Computed values

formula	space group	system	method	result	experimental value
ordered ZnTe0.25S0.25Se0.5	Cm	+2.4% axial strain along [010] at fixed cross-section	HSE06@PBE	calculated smallest valence-to-conduction band gap at the same k-point 1.789 eV	-
orthorhombic tridymite (silica)	C222_1	ε_biax = +2.4% in the (010) plane	DSH	calculated smallest valence-to-conduction band gap at the same k-point 10.63 eV	unstrained SiO2 (P42/mnm): optical gap = 8.75 eV (single crystal, 290 K, optical absorption threshold)
KBiHfTiO6	F-43m	-	TASK	calculated smallest valence-to-conduction band gap at the same k-point 2.269 eV	-
C18H24N2O4	P-1	at a pressure of 1 GPa	r2SCAN0	calculated smallest valence-to-conduction band gap at the same k-point 2.434 eV	-
BaCF	C2/m	+1.5% shear strain between [100] and [010]	HSE	calculated smallest valence-to-conduction band gap at the same k-point 4.777 eV; E_strain 0.326 meV atom⁻¹; shear stress σ_s 0.313 GPa	-
C4Si	R3m	-	HSE	calculated smallest valence-to-conduction band gap at the same k-point 4.365 eV	-
NaNCO	Cm	-	DD-r2SCANH	calculated smallest valence-to-conduction band gap at the same k-point 8.854 eV	-
C2H2N6O4	P21/c	at 4 GPa	DD-PBE0	calculated smallest valence-to-conduction band gap at the same k-point 6.201 eV	-